Calculated properties

According to LDA, Cd4Sn2STe5 (P3m1, #156) has a volume of 26.5 Å³ per atom.
According to HSE06, TlAg2BiCl6 (R-3, #148) has an energy of formation of -0.88 eV per atom.
According to PET-OMat-S (machine-learned potential), MoCo7 (P-6m2, #187) has an energy of formation of 0.04 eV per atom.
According to CAM-B3LYP, Sc4P2SbAsO16 (Immm) has an onset of strong absorption (10 per μm) of 8.787 eV, a reflectance at 589 nm of 7.976 %, a refractive index at 589 nm of 1.787, an extinction coefficient at 589 nm of 0.000, a refractive index at 193 nm of 1.964 and an extinction coefficient at 193 nm of 0.003.
According to HLE16, RbK4CuAs2 (R-3m, #166) (remark: doubtful) has a hole mass (harmonic mean over directions) of 1.661 m_e.
At the Stillinger-Weber (force field) level, Hg3S2Se (P-4m2, #115) (remark: without LO-TO splitting) shows a top optical phonon of 346 cm⁻¹.
At the HSEsol level, TiMnPtZn (I-4m2, #119) shows a net moment of 0.00 μB per atom.
According to r²SCAN, Fe5Co2Pd (I-4m2) (remark: doubtful: the cells may differ in a second way, such as a distortion that only some of them made, so their differences needn't come from the stated change) has a net moment of 2.23 μB per atom.
According to r²SCAN, TaNb2MoCo8 (P3m1) has a volume of 12.8 Å³ per atom.
According to PBEsol, Sn3P4 (P-43m, #215) has a computed smallest direct gap of 0.774 eV.
At the PBEsol level, TiAg8 (I4/mmm) shows a lattice constant a of 8.675 Å, a lattice constant c of 3.986 Å, a density of 10.08 g/cm³ and a mean distance to the nearest neighbour of 2.843 Å.
Experiment gives NaCrSe2 (R-3m) at ambient pressure a volume of 20.50 Å³/atom (300 K, diffraction). At the PBEsol level, NaCrSe2 (P-3m1) (at 1.5 GPa) shows a volume of 19.7 Å³ per atom.
According to HSE06, Ge2Sn3ZnO6 (P4mm) has a computed smallest direct gap of 1.672 eV and a hole mass (harmonic mean over directions) of 1.319 m_e.
At the HSE06 level, Sr2HfSnSe6 (P4mm, #99) shows a computed band gap of 0.00 eV.
According to PBEsol, Nb2PdPtGe2 (Pmc2_1, #26) has a lattice constant a of 3.881 Å, a lattice constant b of 7.518 Å, a lattice constant c of 6.431 Å, a density of 11.20 g/cm³ and a mean distance to the nearest neighbour of 2.525 Å.
According to PBEsol, Li2AuTaSe2S2 (Fmm2, #42) has a mean electron mass of 0.34 electron masses.